First-principles data

* SnSi5 (space group P-6m2): GFN1-xTB (tight binding) average volume per atom 23 Å3/atom
* cubic Pd2AgRu (space group No. 225): DFT-PBEsol volumetric mass density 11.60 g/cm^3, average nearest-neighbor distance 2.697 Å, unit cell dimension a 6.228 Å, average nearest-neighbor distance at the 8-coordinate Ru site 2.697 Å
* orthorhombic Ag2Tl2AsCl (space group No. 31), [001] axis strained uniaxially by +2%: RPBE DOS within ~0.4 eV of EF 0.121 states/eV per atom
* tetragonal Co2HfSi2 (space group No. 139), at p = 4 GPa: DFT-PBE DOS within ~0.2 eV of EF 0.503 states/eV per atom
* tetragonal Cu3Pd5 (space group No. 139): MACE-MPA-0 (machine-learned potential) enthalpy of formation -0.1 eV per atom
* monoclinic In2GaAl3P6 (space group No. 8), [010] axis strained uniaxially by -2%: DFT-PBEsol unit cell dimension a 20.70 Å, b-axis lattice constant 3.880 Å, lattice constant c 6.909 Å, volumetric mass density 3.605 g/cm^3, average nearest-neighbor distance 2.381 Å, smallest first-neighbour distance of gallium 2.334 Å
* ScGe2SbTe5 (space group P3m1), -3% biaxial strain in the (0001) plane: rev-vdW-DF2 lattice strain perpendicular to the (0001) planes 2.425 %
* hexagonal NdAuPb (space group No. 186): MACE-MPA-0 (machine-learned potential) enthalpy of formation -0.7 eV per atom
* kesterite Cu2ZnSnSe4, (001) biaxial strain, ε = +2.4%: PBEsol+U strain-induced change in total energy 5.357 meV/atom, mean in-plane stress (negative in compression) 1.570 GPa
* orthorhombic ordered Si0.5Ge0.5 (space group No. 44): PET-OMAD-S (machine-learned potential) average volume per atom 22 Å3/atom
* hexagonal TiS (space group No. 194): DFT-PBEsol volumetric mass density 4.641 g/cm^3, average nearest-neighbor distance 2.450 Å, unit cell dimension a 3.209 Å, lattice constant c 6.415 Å, average nearest-neighbor distance at the 6-coordinate S site 2.450 Å; vs observed: density = 4.57 g/cm³ (x-ray), a = 3.305, c = 6.36 Å
* C (space group Fd-3m): DFT-PBEsol Poisson's ratio (Hill) 0.080, theoretical Vickers hardness (Hv, empirical model) 79.28 GPa, polycrystalline longitudinal elastic wave velocity vl 18.02 km/s, S-wave velocity of the polycrystalline material 12.17 km/s, θD from the mean sound velocity 2223 K; vs observed: Poisson's ratio = 0.068 (diamond, treated as isotropic solid), Knoop hardness = 7000 kgf/mm² (diamond, natural), longitudinal speed of sound = 18 km/s (diamond, 293 K), transverse speed of sound = 12.3 km/s (diamond, derived from measured elastic constants), Debye temperature = 2230 K (compiled low-temperature limit)